DFT results

Within BLYP, Sn2GeGa5 [P3m1, #156] is found to have a density of states within about 0.2 eV of the Fermi level of 0.446 states/eV per atom.
Within r2SCAN+D3(BJ), InGaSe2 [P3m1, #156] is found to have an energy of formation of -0.6 eV/atom.
Ni3Cu3Sn2 [Pm, #6] was studied in DFT-r2SCAN, where its density of states within about 0.2 eV of the Fermi level equals 0.488 states/eV per atom.
Within SevenNet-0 (machine-learned potential), PbTi2SnO6 [Fm-3m] is found to have a bulk modulus of 171 GPa.
Nb2PtCu [P4/mmm, #123] was studied in LDA (VWN), where its density of states within about 0.2 eV of the Fermi level equals 1.109 states/eV per atom.
Within MS2, a two-dimensional (2D) nanosheet of ZrTi2SnS8 is found to have an electron affinity of 5.8 eV.
Within DFT (LDA), Mo3TiSe8 [Pmm2, #25] is found to have an energy of formation of -0.8 eV/atom.
GeSi3 [R3m, #160] was studied in DFT-PBE, where its lattice constant a equals 3.920 Å, its lattice constant c equals 19.19 Å, its density equals 3.061 g/cm³, its mean distance to the nearest neighbour equals 2.384 Å, its shortest distance from Si to its first shell of neighbours equals 2.367 Å and its longest distance from Si to its first shell of neighbours equals 2.432 Å.
Er4Mn3Sn8 [Pmm2, #25] was studied in DFT-PBE, where its volume equals 24 Å³/atom.
Within DFT-PBE, Y3Mn6Pb5 [Immm] is found to have a largest spin moment on one atom of 2.840 μB.
Pd4SiGe3 [I4mm, #107] was studied in DFT-r2SCAN, where its density of states within about 0.2 eV of the Fermi level equals 0.224 states/eV per atom.
PtInAl [F-43m] was studied in PET-OMat-S (machine-learned potential), where its lowest optical phonon at the zone centre (negative if imaginary) equals 154.4 cm⁻¹.
Experiment gives MnTe (P63/mmc) an ordered moment of 4.62 μB (for Mn, at 2 K, by neutron diffraction, on a single crystal). Within DFT-PBE, manganese(II) telluride [P6_3/mmc, #194] ((0001)-plane biaxial strain: -1%) is found to have a largest spin moment on one atom of 4.492 μB, an energy relative to the unstrained cell of 1.412 meV/atom and a mean in-plane stress, positive in tension of -0.896 GPa.
As measured, AlCl3 (C2/m) has a volume of 22.09 Å³/atom (diffraction). aluminum trichloride [C2/m, #12] was studied in revPBE+D3(BJ), where its volume equals 21 Å³/atom.
Within DFT-PBE, Ba2SrHf3O9 [P4mm, #99] (cell parameters taken from Ba2SrTi3O9) is found to have a lowest optical phonon at the zone centre (negative if imaginary) of -57.74 cm⁻¹.
Li2CdGe [Fm-3m, #225] was studied in DFT-r2SCAN, where its density of states within about 0.2 eV of the Fermi level equals 0.323 states/eV per atom.